DFT results

SrPdS2 (Cmcm); HSE; calculated smallest direct gap: 1.44 eV
Sr2Co2O5 (Cmmm); HSE; calculated smallest direct gap: 2.84 eV; mass density: 5.47 g/cm3
orthorhombic Li2NiO2; HSE; calculated smallest direct gap: 4.15 eV
SrMnSn (P4/nmm); r2SCAN+rVV10; calculated smallest direct gap: 0.11 eV
LaCuOSe (P4/nmm); r2SCANh; calculated smallest direct gap: 2.60 eV; mass density: 6.80 g/cm3; energy relative to competing phases: -64 meV/atom; vs lab value: band gap 2.82 eV
TaI2Br3 (Pmmn); HSE; calculated smallest direct gap: 2.83 eV; calculated electronic band gap Eg with SOC included: 2.52 eV
Mg(BF4)I (P4_2/mbc); HSE; calculated smallest direct gap: 5.42 eV
Na3IrH4 (I4/mmm); HSE; calculated smallest direct gap: 1.73 eV
PbSc2O4 (Cmcm); GGA-PBEsol; calculated smallest direct gap: 2.50 eV
LiAg3I4 (P-43m); HSE; calculated smallest direct gap: 3.09 eV
Cs3Ca2Br4Cl3 (I4/mmm); HSE; calculated smallest direct gap: 6.04 eV
FePO4 (Cc); GGA-PBE; calculated smallest direct gap: 1.74 eV
AgMnCl3 (C2/m); r2SCAN+U+rVV10; calculated smallest direct gap: 3.10 eV
Ruddlesden-Popper Ba2PbO4; HSE; calculated smallest direct gap: 3.28 eV; mass density: 7.37 g/cm3; energy relative to competing phases: -29 meV/atom; vs lab value: density 7.34 g/cm³ (tetragonal)
Tl2AlF5 (P4/mbm); HSE; calculated smallest direct gap: 5.06 eV
Na3AlP2 (Ibam); HSEsol; calculated smallest direct gap: 2.34 eV; mass density: 1.99 g/cm3; energy relative to competing phases: -64 meV/atom; vs lab value: density 1.94 g/cm³ (orthorhombic, X-ray density)
CuHgSbTeSe2 (Cmc2_1); r2SCAN+rVV10; calculated smallest direct gap: 0.47 eV
K2HgPdF6 (Fm-3m); HSE; calculated smallest direct gap: 2.71 eV; mass density: 4.80 g/cm3
TaRuSb (F-43m); HSE; calculated smallest direct gap: 2.59 eV
Na3Mn2SbO6 (C2/m); GGA-PBE; calculated smallest direct gap: 0.30 eV
NaCo2MnO6 (P1); r2SCAN+U; calculated smallest direct gap: 1.84 eV
Zn2GeSe4 (I-4); HSEsol; calculated smallest direct gap: 2.02 eV; mass density: 5.31 g/cm3; energy relative to competing phases: 14 meV/atom
Rb2TeO3 (P-3m1); HSE; calculated smallest direct gap: 4.98 eV; mass density: 4.01 g/cm3; energy relative to competing phases: 12 meV/atom
K3FeO4 (Pnma); r²SCAN; calculated smallest direct gap: 0.37 eV